First-principles data

DFT (r2SCAN) run on NaYO2 [C2/c] finished: static dielectric constant κ = 15
r2SCAN and r2SCAN+rVV10 run on Sr3Bi2Se6 [R-3m, rhombohedral] finished: static dielectric constant κ = 28
r2SCAN and r2SCAN+rVV10 run on SrHgGeSe4 [Ama2, orthorhombic] finished: static dielectric constant κ = 14
r2SCAN and HSE06 run on MgCrN2 [P63/mmc, hexagonal] finished: static dielectric constant κ = 20
DFT (r2SCAN) run on Cs2NaAu3(CN)6 [P63/mmc, hexagonal] finished: static dielectric constant κ = 5
r2SCAN and HSE06 run on YGaIrO6 [P-31c] finished: static dielectric constant κ = 21
DFT (r2SCAN) run on Ca2Pd(PO4)2 [C2/m, monoclinic] finished: static dielectric constant κ = 14
r2SCAN+U and HSE06 run on FeCr(PO4)2 [P21/m, monoclinic] finished: static dielectric constant κ = 8
PBEsol+U run on spinel Cu2GeO4 [I41/amd] finished: static dielectric constant κ = 11
DFT (r2SCAN) run on Ag2GaBS4 [I-4, tetragonal] finished: static dielectric constant κ = 9
r2SCAN+U and HSE06 run on CoIrF6 [R-3, rhombohedral] finished: static dielectric constant κ = 5
DFT (r2SCAN) run on SrHBr [P4/nmm] finished: static dielectric constant κ = 9
DFT (r2SCAN) run on ordered AgIn0.5Ga0.5S2 [I-4, tetragonal] finished: static dielectric constant κ = 9
r2SCAN and r2SCAN+rVV10 run on HgCdS2 [P3m1] finished: static dielectric constant κ = 14
DFT (r2SCAN) run on chlorspodiosite (Ca2(PO4)Cl) finished: static dielectric constant κ = 9
r2SCAN+U+rVV10 and HSE06 run on TiBr3 [P-1, triclinic] finished: static dielectric constant κ = 7
r2SCAN and HSE06 run on SrAgF4 [C2/m, monoclinic] finished: static dielectric constant κ = 6
r2SCAN and r2SCAN+rVV10 run on SrAu2SnSe4 [I222, orthorhombic] finished: static dielectric constant κ = 15
DFT (r2SCAN) run on Ti2Pd2GaSb [I-42d, tetragonal] finished: static dielectric constant κ = 27
DFT (r2SCAN) run on Zn2SnO4 [Cmmm, orthorhombic] finished: static dielectric constant κ = 20
r2SCAN+U and HSE06 run on cubic perovskite KMnF3 finished: static dielectric constant κ = 12 [measured: static permittivity 9.75]
r2SCAN and r2SCAN+rVV10 run on InAsS3 [Pnma] finished: static dielectric constant κ = 19
r2SCAN and r2SCAN+rVV10 run on rocksalt TlCl [Fm-3m, cubic] finished: static dielectric constant κ = 16 [measured: TlCl (Pm-3m): static permittivity 32.2 (293 K, at 1-100 kHz)]
DFT (r2SCAN) run on CdAl4P4Se [R3m, rhombohedral] finished: static dielectric constant κ = 10
PBEsol+U run on pyrochlore Ho2Ru2O7 finished: static dielectric constant κ = 20
DFT (r2SCAN) run on YScSi2O7 [C2, monoclinic] finished: static dielectric constant κ = 10
r2SCAN+U and HSE06 run on CeB4O6(OH)2Cl [Cc, monoclinic] finished: static dielectric constant κ = 7
r2SCAN+U and HSE06 run on FeInGaF6 [C2] finished: static dielectric constant κ = 14
r2SCAN and r2SCAN+rVV10 run on Ga2AlAsSe3 [Cm, monoclinic] finished: static dielectric constant κ = 10
r2SCAN and r2SCAN+rVV10 run on Lu(OH)2Cl [P21/m] finished: static dielectric constant κ = 9
r2SCAN and r2SCAN+rVV10 run on Cs3CdCl5 [I4/mcm] finished: static dielectric constant κ = 7
r2SCAN and r2SCAN+rVV10 run on MgGaAlTeSe3 [P1, triclinic] finished: static dielectric constant κ = 9